Computed values

- HZO (space group #115): GGA-PBE mean electron mass 0.89 electron masses
- Re3B (space group Cmcm): MS2 calculated band gap 0.00 eV [measured: band gap 0 eV (a metal, no gap)]
- Sn (space group Pm-3m): GGA-PBE density of states within about 0.2 eV of the Fermi level 0.592 states/eV per atom, mean Fermi velocity 13.02 10⁵ m/s, shear modulus (Hill average) 13.43 GPa, Young's modulus (Hill average) 36.82 GPa, elastic constant C11 107.0 GPa, elastic constant C12 17.56 GPa [measured: Sn (I41/amd): shear modulus 20 GPa, Young's modulus 55 GPa (298 K)]
- ZrCuSiAs (space group #129), (001) in-plane biaxial strain of -2%: GGA-PBEsol density of states within about 0.2 eV of the Fermi level 0.187 states/eV per atom, energy relative to the unstrained cell 11.03 meV/atom, mean in-plane stress, positive in tension -5.597 GPa
- Hf3SnS8 (space group P-3m1): PBE0@PBE calculated smallest direct gap 3.254 eV
- ZrTaN2 (space group #187): WC density of states within about 0.2 eV of the Fermi level 0.354 states/eV per atom, mean Fermi velocity 4.601 10⁵ m/s
- L10 MnGa (space group #123), pressure: 9 GPa: DFT-LDA volume 11.8 Å³ per atom
- TiV2NbO8 (space group #71): RPBE (remark: doubtful: it includes the strain energy of another functional's geometry) energy of formation -2.49 eV per atom
- tungsten phosphide (space group #194): GGA-PBE density of states within about 0.2 eV of the Fermi level 0.389 states/eV per atom, mean Fermi velocity 6.638 10⁵ m/s, energy relative to the WC type structure 67.89 meV/atom
- NaBiHf2O6 (space group #225): DFT-LDA energy of formation -2.87 eV per atom
- Zn3STe2 (space group #8), under biaxial strain of +3% in the (010) plane, other dimensions fixed: PET-OMat-S (machine-learned potential) energy relative to the unstrained cell 15.82 meV/atom, mean in-plane stress, positive in tension 3.018 GPa
- Zr2Sn3O10 (space group #65): GGA-PBEsol (remark: doubtful: it includes the strain energy of another functional's geometry) energy of formation -2.27 eV per atom
- WSe2 (space group P63/mmc), on the lattice of WS2: PBE+D3(BJ) bulk modulus 127 GPa [measured: unstrained WSe2 (P63/mmc): bulk modulus 72 GPa]
- WO2Se (space group #123): GGA-PBE energy of formation -1.37 eV per atom
- HfZrV2Si4 (space group #6): DFT-LDA density of states within about 0.2 eV of the Fermi level 0.647 states/eV per atom
- rutile hafnia: HSE calculated band gap 5.52 eV [measured: HfO2 (phase not stated): band gap 5.8 eV (approximate)]
- tantala (space group #65): GGA-PBE calculated smallest direct gap 2.780 eV [measured: Ta2O5 (Amm2): band gap 4.0 eV (powder, diffuse reflectance)]
- NiAs-type chromium monotelluride, (0001) in-plane biaxial strain of -1%: GGA-PBE (remark: not the ground state) strain normal to the (0001) plane 1.337 %
- Ti4N4Cl3Br, sheet: GGA-PBEsol lattice constant a 6.515 Å, lattice constant b 7.839 Å, mean distance to the nearest neighbour 2.147 Å, height between the outermost atoms 5.323 Å
- HfTi2CN2 (space group #156), in the HfZr2CN2 lattice: PW91 calculated band gap 0.00 eV
- α-potassium hydrogen difluoride, -0.75% strain applied along the [100] axis: GGA-PBE (remark: without LO-TO splitting) top optical phonon 1518 cm⁻¹ [measured: unstrained KHF2 (I4/mcm): highest zone-centre phonon 1450 cm⁻¹ (infrared absorption between 90 and 293 K)]
- ZnPtF6 (space group #148): HSE06@PBE calculated smallest direct gap 4.336 eV
- MnFe2Pt4Ni5 (space group Pmm2): GGA-PBEsol volume 12.4 Å³ per atom
- fluorite-type cobalt disilicide (space group #225): DFT-LDA (remark: without LO-TO splitting) top optical phonon 348 cm⁻¹